Q: What does DFT-PBE give for Ni9Zn3B2C3 in P-62m?
A: The volume is 9.6 Å³/atom.

Q: What does PET-OMAD-S (machine-learned potential) give for galena (PbS) in Fm-3m (+2% uniaxial strain along [110])?
A: The volume is 25.9 Å³/atom.
In experiments on unstrained PbS (Fm-3m), the volume is 25.86 Å³/atom (120 K, diffraction).

Q: What does PET-OMAD-S (machine-learned potential) give for orthorhombic O6 Pb1 Sn1 Ti1 Zr1 in Imm2?
A: The volume is 13.3 Å³/atom.

Task: estimate the vdW-DF-C09 result for rock-salt AgBr (starting from the halite prototype).
Answer: volume 22.9 Å³/atom
Experiment gives AgBr (Fm-3m) a volume of 24.04 Å³/atom (diffraction).

Q: What does rigid-ion Morse (force field) give for gamma-Co₂SiO₄ (under 12 GPa)?
A: The volume is 9.1 Å³/atom.
When Co2SiO4 (Pnma) at ambient pressure is measured, the volume is 10.56 Å³/atom (diffraction).

Q: What does MACE-MPA-0 (machine-learned potential) give for rhombohedral Mg3 O4 Zn1 in R-3m (ε_[11-20] = +0.5%, uniaxial)?
A: The volume is 9.8 Å³/atom.

Q: What does PET-MAD-S 1.6 (machine-learned potential) give for rhombohedral C5 Ge1 Pb6 in R3?
A: The volume is 20.9 Å³/atom.

Q: What does DFT-PBEsol give for Pb3SnTe4 in P4/mmm?
A: The volume is 32.7 Å³/atom.

Task: estimate the optB88-vdW result for hexagonal Mo1 Re1 S4 in P-6m2 (under 1.5 GPa).
Answer: volume 17.8 Å³/atom

Q: What does DFT (LDA) give for tetragonal Hf3 O8 Zr1 in P-4m2 (under biaxial strain of +2.4% in the (001) plane)?
A: The volume is 11.0 Å³/atom.

Task: estimate the PET-MAD-S 1.6 (machine-learned potential) result for AuAlSb4O12 in P2/m (-1.6% biaxial strain in the (010) plane).
Answer: volume 11.9 Å³/atom

Q: What does DFT-r2SCAN give for tetragonal Ba1 Ca1 Mn2 O6 in P4/mmm (remark: not the ground state)?
A: The volume is 11.2 Å³/atom.